When tetragonal SrMg2Si2 [I4/mmm, No. 139] is calculated with GGA-PBEsol, the theoretical E_gap is 0.00 eV.
We ran PET-MAD-S 1.6 (machine-learned potential) on rhombohedral Sc4YAl3N8 [R3m, No. 160] and found that its Hill shear modulus is 152.8 GPa, its Hill-averaged Young's modulus is 368.7 GPa, its C11 is 421.9 GPa, its C12 is 125.5 GPa, its C13 is 77.66 GPa and its C33 is 480.6 GPa.
We ran B3PW91 on trigonal MgHg7SSe7 [P3m1, No. 156] and found that its theoretical smallest direct gap is 0.284 eV.
When Ga3In2As4Sb [Imm2] is calculated with mBEEF, the theoretical E_gap is 0.00 eV.
We ran GFN1-xTB (tight binding) on InGaBAlP4 [Pm] and found that its volume is 20.4 A^3/atom.
When Sc2InAlN4 [P2/m] is calculated with N12, the incompressibility is 215 GPa.
We ran r²SCAN+SOC on rhombohedral MgVI4 [R-3m, No. 166] (+3.6% [11-20] uniaxial strain) and found that its net magnetization is 0.50 μB per atom.
When tetragonal CeScSi [I4/mmm, No. 139] (under biaxial strain of -3% in the (001) plane) is calculated with GGA-PBEsol, the electronic DOS in a window of about ±0.2 eV centered on the Fermi energy is 2.889 states/eV per atom, the spin polarization near the Fermi level is 43.54 %, the max. atomic spin moment m_s is 0.573 μB, the ΔE vs. the undeformed cell is 15.63 meV per atom and the mean in-plane stress (negative in compression) is -3.974 GPa. Experimentally, unstrained CeScSi (P-1) has an ordered moment of 1.51 μB (for Ce, 1.5 K, neutron powder diffraction).
We ran rev-vdW-DF2 on orthorhombic barium triselenide (BaSe3) [Cmcm, No. 63] and found that its Hill shear modulus is 8.13 GPa, its Hill-averaged Young's modulus is 21.62 GPa, its relative total energy (P-421m phase taken as zero) is 90.11 meV per atom, its isotropic Poisson ratio (VRH) is 0.330, its longitudinal sound speed in the polycrystalline material is 2.646 km/s and its transverse acoustic velocity v_T in polycrystalline form is 1.333 km/s.
We ran DFT-LDA on rock salt lanthanum monoxide and found that its electronic DOS in a window of about ±0.2 eV centered on the Fermi energy is 0.523 states/eV per atom, its average v_F is 6.772 10⁵ m/s, its free-carrier plasma energy averaged over all directions is 6.521 eV and its ⟨ρλ⟩ (orientational average) is 8.734 10⁻¹⁶ Ω m².
We ran HSE06 hybrid DFT on tetragonal Pd2Cu2InSn [I4mm, No. 107] (+1.6% biaxial strain in (110), no Poisson relaxation) and found that its electronic DOS in a window of about ±0.2 eV centered on the Fermi energy is 0.298 states/eV per atom, its ΔE vs. the undeformed cell is 6.699 meV per atom and its mean in-plane stress (negative in compression) is 3.739 GPa.
We ran HSE03 on rhombohedral CsLaSe2 [R-3m, No. 166] and found that its theoretical E_gap is 2.74 eV.
We ran HSE06 hybrid DFT on tetragonal ZrIr2Zn [P4/mmm, No. 123] and found that its lowest zone-centre optic mode frequency (negative when imaginary) is 134.2 cm⁻¹.
When cubic BaOsO3 [Pm-3m, No. 221] is calculated with r²SCAN+SOC, the volume is 13.0 A^3/atom.
We ran r2SCAN meta-GGA on tetragonal LaGe2TaO8 [I-4m2, No. 119] (remark: without LO-TO splitting) and found that its highest Γ-point phonon frequency is 891 cm⁻¹.
We ran GGA-PBEsol on rhombohedral ordered Cu3Se1.5S0.5 [R3, No. 146] and found that its electronic DOS in a window of about ±0.4 eV centered on the Fermi energy is 0.655 states/eV per atom, its Hill shear modulus is 22.87 GPa, its Hill-averaged Young's modulus is 63.09 GPa, its max. Γ phonon freq. (computed cell) is 271.7 cm⁻¹, its mixing energy relative to Cu3S2 and Cu3Se2 in the R32 structure is 3.082 meV per atom and its isotropic Poisson ratio (VRH) is 0.379.
When tetragonal BiAlPAs [P-4m2, No. 115] (lattice parameters set to TlAlPAs values) is calculated with DFT-LDA, the theoretical E_gap is 0.00 eV.
When orthorhombic HfTa2C3 [Immm, No. 71] is calculated with DFT-LDA, the formation enthalpy is -0.82 eV atom⁻¹.
We ran HISS on LuCo2Ge2 [I4/mmm] (+3% uniaxial strain along [001]) and found that its theoretical E_gap is 0.00 eV.
We ran GGA-PBEsol on orthorhombic YRhC2 [Amm2, No. 38] (-2% [010] uniaxial strain) and found that its volume is 12.9 A^3/atom.
We ran r²SCAN+SOC on VTaNbIr [F-43m] and found that its volume is 15.6 A^3/atom.
When hexagonal YZn5 [P6/mmm, No. 191] is calculated with TM, the theoretical E_gap is 0.00 eV.
When monoclinic Ga2S2Te [Cc, No. 9] (-1.5% [100] uniaxial strain) is calculated with r²SCAN+SOC, the ΔE vs. the undeformed cell is 0.986 meV per atom and the uniaxial normal stress (compression negative) is -0.824 GPa.
When rhombohedral SrCaPt3Zn [R3m, No. 160] is calculated with PET-MAD-S 1.6 (machine-learned potential), the max. Γ phonon freq. (computed cell) is 236.3 cm⁻¹ and the mixing energy relative to Ca2Pt3Zn and Sr2Pt3Zn in the R-3m structure is 10.31 meV per atom.
We ran BEEF-vdW on tetragonal WIr5Al4 [P4/mmm, No. 123] and found that its electronic DOS in a window of about ±0.2 eV centered on the Fermi energy is 0.304 states/eV per atom.
When MoGeO2 [C2/m] is calculated with r2SCAN meta-GGA, the formation enthalpy is -1.28 eV atom⁻¹.
When orthorhombic In4GaPAs4 [Imm2, No. 44] (-1.6% [010] uniaxial strain) is calculated with HISS, the theoretical E_gap is 1.06 eV.
We ran GGA-PBEsol on Cs2AuI [Fm-3m] and found that its hole effective mass m_h* harmonically averaged over directions is 1.003 m_0, its Hill shear modulus is 7.17 GPa, its Hill-averaged Young's modulus is 18.26 GPa, its C11 is 23.46 GPa and its C12 is 8.36 GPa.
We ran GGA-PBEsol on hexagonal KGdPo2 [P6_3/mmc, No. 194] and found that its Debye temperature (elastic) is 143.6 K.
We ran WC on trigonal ScSnIO6 [P312, No. 149] (remark: doubtful: it relaxed to a cell whose proportions differ from the given one's by over 8%) and found that its volume is 12.6 A^3/atom.
We ran BEEF-vdW on monoclinic In7Sn3 [C2/m, No. 12] and found that its electronic DOS in a window of about ±0.2 eV centered on the Fermi energy is 0.516 states/eV per atom.
We ran PET-MAD-S 1.6 (machine-learned potential) on monoclinic Cs2Au2Zn2TeSe3 [Cm, No. 8] and found that its transverse acoustic velocity v_T in polycrystalline form is 1.229 km/s and its Debye temperature (elastic) is 130.4 K.